Calculated properties

According to LDA, trigonal Zn2MgPAs (P3m1, trigonal) has a cell volume per atom of 17 Å³/atom.
At the MS2 level, Ge3Si3N8 (P-6) (+1.5% biaxial strain in the (0001) plane) (remark: doubtful) shows a m_h* (harmonic average over directions) of 2.643 m0.
According to PET-OMat-S (machine-learned potential), α-cristobalite GeO2 (P4_12_12, tetragonal) (remark: without LO-TO splitting) has a maximum zone-center phonon frequency (no LO-TO splitting) of 889 cm-1. As measured, GeO2 (rutile, P42/mnm) has a highest zone-centre phonon of 870 cm⁻¹ (B2g Raman).
At the GGA-PBE level, BaCaHf2O6 (P4/mmm) (at 3 GPa) shows a cell volume per atom of 14 Å³/atom.
At the LDA level, hexagonal Na3Cl2I (P-6m2, hexagonal) shows a cell volume per atom of 24 Å³/atom.
According to vdW-DF-C09, trigonal ZnMgO2 (P3m1, trigonal) (ordered, space group P3m1, 17% unlike pairs) (remark: doubtful: it includes the strain energy of another functional's geometry) has a formation energy per atom of -2.3 eV atom⁻¹.
At the PET-OMAD-S (machine-learned potential) level, AlB2N3 (Cm) (-1% uniaxial strain along [001]) shows a cell volume per atom of 9 Å³/atom.
According to GGA-PBE, tetragonal Ru2CaSrO6 (I-42m, tetragonal) (under biaxial strain of -1.5% in the (100) plane) has a magnetization M of 0.4 μB/atom.
According to LDA, trigonal Mn2SrAs2 (P-3m1, trigonal) (remark: not the ground state) has a magnetization M of 0.7 μB/atom.
According to GGA-PBEsol, rhombohedral Pb2TeS (R-3m, rhombohedral) has a cell volume per atom of 29 Å³/atom.
At the LDA level, Hg2SeTe (P-4m2) (-3% uniaxial strain along [001]) shows an energy relative to the unstrained structure of 1.615 meV per atom and an axial stress under uniaxial loading (tensile positive) of -0.558 GPa.
According to r2SCAN+SOC, a 2D form of MoNbS4 has a work function of 6.2 eV.
According to r²SCAN, CoNiSi2 (Pmn21) (+2% biaxial strain in the (001) plane) has a density of states within about 0.2 eV of the Fermi energy of 0.308 states/eV per atom.
According to PET-MAD-S 1.6+D3(BJ) (machine-learned potential), trigonal HgCdTe2 (P3m1, trigonal) (biaxially strained by +1.5% in the (0001) plane, cell otherwise fixed) has an energy relative to the unstrained structure of 4.480 meV per atom and an average in-plane stress (σ_xx + σ_yy)/2 (tensile > 0) of 1.328 GPa.
According to GGA-PBE, trigonal Ta3Ti3C4Si2 (P3m1, trigonal) (biaxially strained by +1.6% in the (0001) plane, cell otherwise fixed) has a mean NN distance of 2.265 angstrom, a shortest Ta nearest-neighbour distance of 2.186 angstrom and a maximum first-shell bond length around tantalum of 2.259 angstrom.
According to rev-vdW-DF2, MnPSe3 (R-3) has a lattice parameter a of 6.342 angstrom, a unit-cell parameter c of 19.72 angstrom, a D_calc of 4.682 g/cm3, a mean NN distance of 2.319 angstrom, a shortest P nearest-neighbour distance of 2.227 angstrom and a maximum first-shell bond length around phosphorus of 2.236 angstrom. When it is measured, a = 6.387, c = 19.996 Å (rhombohedral layered van der Waals, hexagonal setting, diffraction).
At the GGA-PBEsol level, rock-salt HgTe shows a cell volume per atom of 27 Å³/atom. Experiment gives HgTe (F-43m) a volume of 33.50 Å³/atom (diffraction).
At the PET-OMAD-S+D3(BJ) (machine-learned potential) level, Cd3Se2Te (Cmc21) (-2.4% uniaxial strain along [100]) (remark: without LO-TO splitting) shows a maximum zone-center phonon frequency (no LO-TO splitting) of 203 cm-1.
According to LDA, rock-salt CsCl (Fm-3m, cubic) has a m_h* (harmonic average over directions) of 1.484 m0.
According to GGA-PBEsol, orthorhombic ZrHfGe2Se8 (C222, orthorhombic) has a lattice parameter a of 7.224 angstrom, a unit cell dimension b of 12.49 angstrom, a unit-cell parameter c of 7.221 angstrom, a D_calc of 5.335 g/cm3, a mean NN distance of 2.551 angstrom and a shortest Zr nearest-neighbour distance of 2.626 angstrom.
At the GGA-PBE level, tetragonal TiSiO4 (P-42_1m, tetragonal) (using the GeSiO4 cell parameters) shows a mean NN distance of 1.792 angstrom and a mean distance d_avg of the 6 nearest atoms from the Ti site of 1.928 angstrom.
At the PBE0@PBE level, MgZn5S6 (Cm) (at 8 GPa) shows a theoretical band-gap energy of 4.5 eV.
According to r²SCAN, tetragonal PbCsI3 (P4/mbm, tetragonal) (using the CsSnI3 cell parameters) has an electron effective mass m* of 0.19 m0.
According to MACE-MPA-0 (machine-learned potential), cubic MnW (Pm-3m, cubic) has a Debye temperature Θ_D from the average sound velocity of 313.8 K.